formula; space group; case; functional; remark; result; experimental value
Bi4S3Te3; -; freestanding sheet, +3% in-plane uniaxial strain perpendicular to the shortest lattice vector, other dimensions fixed; LDA; doubtful; E_vac − E_CBM 4.76 eV; -
Al2YLuO6; P4/mmm; cell parameters taken from LaYAl2O6; GGA-PBEsol; -; "mean nearest-neighbor separation 2.012 Å; average distance from the Lu site to its 12 nearest neighbors 2.623 Å"; -
cadmium germanium phosphide (CdGeP2); R3m; biaxial ε_∥ = +1.5%, (0001) plane; GGA-PBEsol; -; mean atomic volume 23.3 Å³ per atom; unstrained CdGeP2 (I-42d): volume 22.15 Å³/atom (diffraction)
In4PAs3; P-43m; -; LDA; -; mean atomic volume 27.2 Å³ per atom; -